Simulation summary

- palladium copper telluride PdCu2Te (space group #139): r2SCAN average volume per atom 18.8 Å³ per atom
- calcium rhodium hydride CaRhH3 (space group #221): PBEsol ΔH_f -0.65 eV/atom
- Sc3Rh4Al (space group P4/mmm): PBEsol incompressibility 167 GPa
- AgGaSiTe4 (space group #82), temperature: 300: r2SCAN+rVV10 κ_L along c at room temperature (r2SCAN-BTE) 2.93 W/mK
- GaMg2N4Sb (space group #7): r2SCAN average volume per atom 12.9 Å³ per atom
- yttrium cobalt oxide YCo3O6 (space group #14): r2SCAN computed band gap E_g 1.24 eV
- Ca2Ge3Cl2F12 (space group P1): r2SCAN+rVV10 incompressibility 24 GPa
- alpha-Al2O3 (space group #167), temperature: 300, grain: 20: HSE06 c-axis κ_l at room temperature obtained by solving the BTE at the HSE06 level 38.65 W/mK; vs observed: thermal conductivity 35.1 W/(m K) (sapphire, single crystal, along c, 300 K)
- ordered Mg0.5Zn0.5Sb2 (space group #22): r2SCAN+rVV10 modulus of elasticity in shear 18 GPa, modulus of elasticity in tension 46 GPa
- cobalt aluminum oxide Co4Al2O9 (space group #165), (01-12)-oriented surface, NSP calculation: r2SCAN surface energy per unit area 1.90 J/m²
- Mg-Pt-Be compound MgPt2Be2 (space group #136), (101)-oriented surface: PBEsol surface energy per unit area 1.79 J/m²
- tantalum tungsten nitride TaW3N (space group #129), (001)-oriented surface: r2SCAN vacuum work function 2.73 eV
- Al11BGe4Mg4N20 (space group #1): r2SCAN computed smallest valence-to-conduction band separation at the same k-point 4.11 eV
- Hf2BeB (space group Amm2): PBEsol incompressibility 154 GPa
- NaNbO3 (space group Pc): r2SCAN average volume per atom 11.9 Å³ per atom; vs observed: NaNbO3 (Pbcm): volume 11.88 Å³/atom (diffraction)
- titanium niobium vanadium boride TiNbVB6 (space group #187): r2SCAN (remark: the magnetic order is undecided) largest local moment 0.56 Bohr magnetons, net magnetization 0.00 T, absolute value of the spin polarization at E_F 0.00 %, energy advantage of parallel spin alignment over the best alternative arrangement -1 meV per magnetic atom
- scandium vanadium nitride ScVN2 (space group #194): r2SCAN incompressibility 272 GPa
- BF7OS (space group #160): r2SCAN+rVV10 ΔH_f -2.22 eV/atom
- Lu-Bi compound LuBi (space group #187): r2SCAN average volume per atom 30.9 Å³ per atom
- AgCd2O12Sr2V3 (space group #142), (001)-oriented surface: r2SCAN (remark: perhaps lowered by a distortion) surface energy per unit area 0.83 J/m²
- copper vanadium oxide CuV2O6 (space group #14), temperature: 300: r2SCAN τ_4ph⁻¹/τ_tot⁻¹ for heat-carrying modes (r2SCAN-BTE, T = 300 K) 7.3 %, Λ at κ_cum/κ_L = 0.5 (r2SCAN phonon BTE, 300 K) 14.3 nm
- nickel boride Ni3B (space group #167): PBEsol ΔH_f -0.11 eV/atom; vs observed: Ni3B (orthorhombic, Pnma): formation enthalpy -88.9 kJ/mol (298 K)
- SiSeS (space group Pmmn), carriers: electrons: full matrix elements in PBEsol, on HSE06's bands electron mobility μ_e (full matrix elements) 210 cm² V⁻¹ s⁻¹
- Cs2W3Mo3Se6 (space group P-6): r2SCAN+rVV10 incompressibility 37 GPa
- Nb3SiC (space group Cmcm): r2SCAN magnetic moment per atom 0.00 μB/atom
- Mg2Mo3O8 (space group R3m): r2SCAN modulus of elasticity in shear 71 GPa, modulus of elasticity in tension 185 GPa
- S2Sb (space group #164): r2SCAN+rVV10 magnetic moment per atom 0.00 μB/atom
- calcium magnesium cobalt hydride CaMgCoH6 (space group #216): r2SCAN D_calc 2.89 g/cm³, ΔE vs. competing phases 42 meV atom⁻¹, cohesive energy of the solid 2.89 eV/atom, N(E_F) 0.11 per eV per atom
- palladium hydride PdH (space group #55): r2SCAN D_calc 9.99 g/cm³, cohesive energy of the solid 3.27 eV/atom, N(E_F) 0.215 per eV per atom; vs observed: PdH (Fm-3m): cohesive energy 3.29 eV per atom
- ordered CaSn0.5Ge0.5O3 (space group #146): r2SCAN ΔH_f -2.46 eV/atom
- C3Hf8N4 (space group #12): r2SCAN, intrinsic part, bands filled at 300 K r2SCAN spin Hall conductivity with spin polarization parallel to the spin current 164 ħ/e S/cm, σ_SH (r2SCAN) -523 ħ/e S/cm
- ordered Hf0.5Zr0.5Cu (space group #99), (001)-oriented surface: r2SCAN surface energy per unit area 1.77 J/m²